DFT results

1. Ba2CsNb3O10 [P4/mmm]: DD-r2SCANH with spin-orbit coupling theoretical band gap 3.60 eV; vs measured: band gap = 3.25 eV (powder, diffuse reflectance)